Simulation summary

V8O (P42/mnm) was studied in Boltzmann equation in r2SCAN (remark: without scattering by electrons; metallic, and in good metals electrons carry most of the heat; the lattice part leaves out scattering by electrons, so may be too high), where its ratio of the best direction's lattice thermal conductivity to the worst's at 300 K by the Boltzmann equation in r2SCAN equals 1.97, its lattice thermal conductivity in its worst direction at 300 K by the Boltzmann equation in r2SCAN equals 29.22 W/(m K) and its mean lattice thermal conductivity in r2SCAN at 300 K equals 38.68 W/(m K). Within Boltzmann equation in r2SCAN+rVV10, CuIn2AsS2 (I-4m2) (remark: without scattering by electrons) is found to have a ratio of the best direction's lattice thermal conductivity to the worst's at 300 K by the Boltzmann equation in r2SCAN of 1.59, a lattice thermal conductivity in its worst direction at 300 K by the Boltzmann equation in r2SCAN of 4.61 W/(m K) and a mean lattice thermal conductivity in r2SCAN with dispersion forces at 300 K of 6.4 W/(m K). Y3GaS2 (Immm) was studied in Boltzmann equation in r2SCAN (remark: without scattering by electrons; metallic, and in good metals electrons carry most of the heat; the lattice part leaves out scattering by electrons, so may be too high), where its ratio of the best direction's lattice thermal conductivity to the worst's at 300 K by the Boltzmann equation in r2SCAN equals 1.74, its lattice thermal conductivity in its worst direction at 300 K by the Boltzmann equation in r2SCAN equals 10.60 W/(m K) and its mean lattice thermal conductivity in r2SCAN at 300 K equals 13.8 W/(m K). Mg4CdSe5 (P3m1) was studied in Boltzmann equation in r2SCAN, where its ratio of the best direction's lattice thermal conductivity to the worst's at 300 K by the Boltzmann equation in r2SCAN equals 2.62, its lattice thermal conductivity in its worst direction at 300 K by the Boltzmann equation in r2SCAN equals 4.17 W/(m K), its mean width of the phonons, as a share of their frequency, at 300 K by the Boltzmann equation in r2SCAN equals 1.08 % and its mean lattice thermal conductivity at 300 K by the Boltzmann equation in r2SCAN equals 8.68 W/(m K). CuGeAsS (R3m) was studied in Boltzmann equation in r2SCAN (remark: without scattering by electrons), where its ratio of the best direction's lattice thermal conductivity to the worst's at 300 K by the Boltzmann equation in r2SCAN equals 1.19, its lattice thermal conductivity in its worst direction at 300 K by the Boltzmann equation in r2SCAN equals 12.99 W/(m K) and its mean lattice thermal conductivity in r2SCAN at 300 K equals 14.61 W/(m K). Within Boltzmann equation in r2SCAN+rVV10, In7GaSb8 (F-43m) (remark: without scattering by electrons) is found to have a ratio of the best direction's lattice thermal conductivity to the worst's at 300 K by the Boltzmann equation in r2SCAN of 1.00, a lattice thermal conductivity in its worst direction at 300 K by the Boltzmann equation in r2SCAN of 11.28 W/(m K) and a mean lattice thermal conductivity at 300 K by the Boltzmann equation in r2SCAN of 11.28 W/(m K). CdZnSn2Sb4 (I-4) was studied in Boltzmann equation in r2SCAN+rVV10 (remark: without scattering by electrons), where its ratio of the best direction's lattice thermal conductivity to the worst's at 300 K by the Boltzmann equation in r2SCAN equals 1.06, its lattice thermal conductivity in its worst direction at 300 K by the Boltzmann equation in r2SCAN equals 6.98 W/(m K) and its mean lattice thermal conductivity in r2SCAN with dispersion forces at 300 K equals 7.27 W/(m K). Within Boltzmann equation in r2SCAN, InGeO3 (P-31m) is found to have a ratio of the best direction's lattice thermal conductivity to the worst's at 300 K by the Boltzmann equation in r2SCAN of 1.85, a lattice thermal conductivity in its worst direction at 300 K by the Boltzmann equation in r2SCAN of 12.70 W/(m K), a mean width of the phonons, as a share of their frequency, in r2SCAN at 300 K of 1.1 % and a mean lattice thermal conductivity at 300 K by the Boltzmann equation in r2SCAN of 19.90 W/(m K). CuVF6 (P-1) was studied in Boltzmann equation in r2SCAN (remark: without scattering by spins), where its ratio of the best direction's lattice thermal conductivity to the worst's at 300 K by the Boltzmann equation in r2SCAN equals 2.97, its lattice thermal conductivity in its worst direction at 300 K by the Boltzmann equation in r2SCAN equals 2.06 W/(m K), its mean lattice thermal conductivity at 300 K by the Boltzmann equation in r2SCAN equals 4.11 W/(m K) and its mean lattice thermal conductivity in r2SCAN at 300 K in grains of 20 nm equals 2.62 W/(m K). As measured, Gd3GaO6 (Cmc21) has a thermal conductivity of 3.2 W/(m K) (polycrystal, 98% dense, 295 K, laser flash). Within Boltzmann equation in r2SCAN, Gd3GaO6 (Cmc21) (remark: without scattering by spins) is found to have a ratio of the best direction's lattice thermal conductivity to the worst's at 300 K by the Boltzmann equation in r2SCAN of 1.52, a lattice thermal conductivity in r2SCAN at 300 K in the worst direction of 4.05 W/(m K) and a mean lattice thermal conductivity at 300 K by the Boltzmann equation in r2SCAN of 5.01 W/(m K). Within Boltzmann equation in r2SCAN+rVV10, Sn8Te7S (R3m) (remark: without scattering by electrons; metallic, and in good metals electrons carry most of the heat; the lattice part leaves out scattering by electrons, so may be too high) is found to have a ratio of the best direction's lattice thermal conductivity to the worst's at 300 K by the Boltzmann equation in r2SCAN of 1.03, a lattice thermal conductivity in its worst direction at 300 K by the Boltzmann equation in r2SCAN of 1.42 W/(m K) and a mean lattice thermal conductivity in r2SCAN with dispersion forces at 300 K of 1.43 W/(m K). Within Boltzmann equation in r2SCAN+rVV10, Bi2Te (P-3m1) (remark: without scattering by electrons) is found to have a ratio of the best direction's lattice thermal conductivity to the worst's at 300 K by the Boltzmann equation in r2SCAN of 2.94, a lattice thermal conductivity in r2SCAN with dispersion forces at 300 K in the worst direction of 0.687 W/(m K) and a mean lattice thermal conductivity at 300 K by the Boltzmann equation in r2SCAN of 1.58 W/(m K). Within Boltzmann equation in r2SCAN+rVV10, Si2Te (Cmcm) (remark: without scattering by electrons) is found to have a ratio of the best direction's lattice thermal conductivity to the worst's at 300 K by the Boltzmann equation in r2SCAN of 19.73, a lattice thermal conductivity in its worst direction at 300 K by the Boltzmann equation in r2SCAN of 1.29 W/(m K) and a mean lattice thermal conductivity at 300 K by the Boltzmann equation in r2SCAN of 14.71 W/(m K). stannite Cu2ZnGeS4 (I-42m) was studied in Boltzmann equation in r2SCAN, where its ratio of the best direction's lattice thermal conductivity to the worst's at 300 K by the Boltzmann equation in r2SCAN equals 1.15, its lattice thermal conductivity in its worst direction at 300 K by the Boltzmann equation in r2SCAN equals 8.49 W/(m K), its mean width of the phonons, as a share of their frequency, in r2SCAN at 300 K equals 2.4 % and its mean lattice thermal conductivity at 300 K by the Boltzmann equation in r2SCAN equals 9.33 W/(m K). Within Boltzmann equation in r2SCAN+rVV10, LiMn3Br8 (R-3m) (remark: without scattering by electrons or spins; metallic, and in good metals electrons carry most of the heat; the lattice part leaves out scattering by electrons, so may be too high) is found to have a ratio of the best direction's lattice thermal conductivity to the worst's at 300 K by the Boltzmann equation in r2SCAN of 3.35, a lattice thermal conductivity in its worst direction at 300 K by the Boltzmann equation in r2SCAN of 0.48 W/(m K) and a mean lattice thermal conductivity at 300 K by the Boltzmann equation in r2SCAN of 1.24 W/(m K). Zr3RhO (Cmcm) was studied in Boltzmann equation in r2SCAN (remark: without scattering by electrons; metallic, and in good metals electrons carry most of the heat; the lattice part leaves out scattering by electrons, so may be too high), where its ratio of the best direction's lattice thermal conductivity to the worst's at 300 K by the Boltzmann equation in r2SCAN equals 1.48, its lattice thermal conductivity in r2SCAN at 300 K in the worst direction equals 3.37 W/(m K) and its mean lattice thermal conductivity at 300 K by the Boltzmann equation in r2SCAN equals 4.32 W/(m K). As measured, YVO4 (I41/amd) has a thermal conductivity of 9.5 W/(m K) (single crystal, along c, undoped, approximate literature average). Within Boltzmann equation in r2SCAN, zircon-type yttrium orthovanadate is found to have a ratio of the best direction's lattice thermal conductivity to the worst's at 300 K by the Boltzmann equation in r2SCAN of 1.43, a lattice thermal conductivity in its worst direction at 300 K by the Boltzmann equation in r2SCAN of 8.05 W/(m K), a mean width of the phonons, as a share of their frequency, in r2SCAN at 300 K of 1.9 % and a mean lattice thermal conductivity at 300 K by the Boltzmann equation in r2SCAN of 9.19 W/(m K). When GdVO4 (I41/amd) is measured, the thermal conductivity is 10.1 W/(m K) (zircon type, along a). Within Boltzmann equation in r2SCAN, GdVO4 (gadolinium vanadate) (I41/amd) (remark: without scattering by spins) is found to have a ratio of the best direction's lattice thermal conductivity to the worst's at 300 K by the Boltzmann equation in r2SCAN of 1.24, a lattice thermal conductivity in its worst direction at 300 K by the Boltzmann equation in r2SCAN of 7.51 W/(m K) and a mean lattice thermal conductivity at 300 K by the Boltzmann equation in r2SCAN of 8.11 W/(m K). Within Boltzmann equation in r2SCAN+rVV10, Ag3Hg2In3Te8 (P-4) is found to have a ratio of the best direction's lattice thermal conductivity to the worst's at 300 K by the Boltzmann equation in r2SCAN of 1.24, a lattice thermal conductivity in its worst direction at 300 K by the Boltzmann equation in r2SCAN of 0.60 W/(m K), a mean width of the phonons, as a share of their frequency, in r2SCAN with dispersion forces at 300 K of 5.5 % and a mean lattice thermal conductivity at 300 K by the Boltzmann equation in r2SCAN of 0.69 W/(m K).